Simulation summary

In4GaN5 (R-3m)
functional: HSE06
volume per atom: 11.8 Å3/atom

LiAgB2Te4 (I-4)
functional: revTPSS
volume per atom: 23.4 Å3/atom

tetragonal Ga1 Ni1 Pt2 (P4/mmm), under +6.75% shear between [001] and [100]
functional: HSE06
calculated band gap: 0.00 eV

LuSeO3F (P21/m)
functional: r²SCAN
remark: without LO-TO splitting
highest Γ-point phonon frequency: 870 cm-1

MoW3 (Immm), +2% biaxial strain in the (010) plane, other dimensions held
functional: r²SCAN
DOS within ~0.2 eV of EF: 0.444 states/eV per atom
avg. Fermi velocity vF: 7.330 10⁵ m/s
E(ε) − E(0): 26.78 meV/atom
⟨σ∥⟩ (tension positive): 12.90 GPa

YInO3 (Pnma)
functional: r²SCAN+D3(BJ)-ATM
remark: without LO-TO splitting
highest Γ-point phonon frequency: 635 cm-1
experiment: YInO3 (P63cm): highest zone-centre phonon 611 cm⁻¹ (powder, 295 K, Raman)

tetragonal Ge1 Mg2 N4 Si1 (I-4)
functional: AK13
calculated band gap: 4.74 eV

monoclinic Br1 C2 N2 Rb1 (C2/m), lattice fixed to that of KC2N2Br
functional: PBEsol
calculated band gap: 5.31 eV

Ca2HgZnS4 (R3m)
functional: HSE06
volume per atom: 26.8 Å3/atom

cubic Li2 Si1 Zn1 (F-43m)
functional: PBEsol on HSE06 bands with spin–orbit coupling
direction-averaged μe at 300 K: 259.2 cm²/(V s)
direction-averaged hole drift mobility at 300 K: 845.4 cm²/(V s)

hexagonal Ge2 Mo3 Si1 Ta3 (P-62m)
functional: r²SCAN
intrinsic resistivity at 300 K: 57.0 micro-ohm cm

tetragonal Ba2 F6 Mg1 (I4/mmm), +0.75% equibiaxial strain in (001)
functional: PBEsol+D3
volume per atom: 14.6 Å3/atom

orthorhombic Ca2 O4 Pt1 (Pbam)
functional: optB86b-vdW
volume per atom: 12.6 Å3/atom

tetragonal In2 N1 Sc4 (I4/mmm)
functional: r²SCAN
crystallographic density Dx: 4.867 g cm⁻³
average nearest-neighbour interatomic distance: 2.479 Å
a-axis lattice constant: 4.391 Å
cell length c: 14.99 Å
average nearest-neighbor distance at the 6-coordinate N site: 2.247 Å

Rb2NaInBr4 (P2/m)
functional: SevenNet-l3i5 (machine-learned potential)
Hill shear modulus: 5.81 GPa
VRH-averaged elastic modulus E: 15.43 GPa
ν (Hill average): 0.328
longitudinal wave speed cL in a polycrystal: 2.577 km s⁻¹
transverse acoustic velocity vT in polycrystalline form: 1.304 km s⁻¹
elastic Debye temperature θD: 129.3 K

cubic La6 Lu1 O2 Sc1 (Fm-3m), -0.5% equibiaxial strain in (001)
functional: MACE-MPA-0 (machine-learned potential)
remark: without LO-TO splitting
highest Γ-point phonon frequency: 276 cm-1

monoclinic Cd1 Se1 Te2 Zn2 (P2), under uniaxial strain of -1.2% in the [010] direction
functional: PET-OMAD-S (machine-learned potential)
remark: without LO-TO splitting
highest Γ-point phonon frequency: 208 cm-1

tetragonal F4 La2 O2 Sr1 (I4/mmm)
functional: r²SCAN+SOC
calculated min. direct gap: 3.467 eV

trigonal Al2 C2 Ca1 (P-3m1)
functional: PBEsol
elastic stiffness coefficient c13: 49.15 GPa
elastic stiffness coefficient c33: 245.1 GPa
elastic stiffness coefficient c44: 109.3 GPa
ν (Hill average): 0.164
longitudinal wave speed cL in a polycrystal: 9.585 km s⁻¹
transverse acoustic velocity vT in polycrystalline form: 6.077 km s⁻¹

YNbO4 (I41/amd), on the lattice of YVO4
functional: r²SCANh
calculated band gap: 5.63 eV
experiment: unstrained YNbO4 (C2/c): band gap 4.4 eV (transmittance)

cubic Ag1 Ga1 Zr6 (Pm-3)
functional: SevenNet-l3i5 (machine-learned potential)
Hill shear modulus: 24.75 GPa
VRH-averaged elastic modulus E: 68.13 GPa
elastic stiffness coefficient c11: 147.7 GPa
elastic stiffness coefficient c12: 63.96 GPa
elastic stiffness coefficient c44: 17.16 GPa
ν (Hill average): 0.376

monoclinic Al1 N4 Sc2 Y1 (Pm)
functional: SevenNet-l3i5 (machine-learned potential)
B0: 134 GPa

SrCu2Sn (R-3m)
functional: PBEsol
intrinsic resistivity at 300 K: 17.8 micro-ohm cm

GaAlP2 (P-4m2), -2.4% biaxial strain in the (110) plane, other dimensions held
functional: r²SCAN
E(ε) − E(0): 16.38 meV/atom
⟨σ∥⟩ (tension positive): -5.488 GPa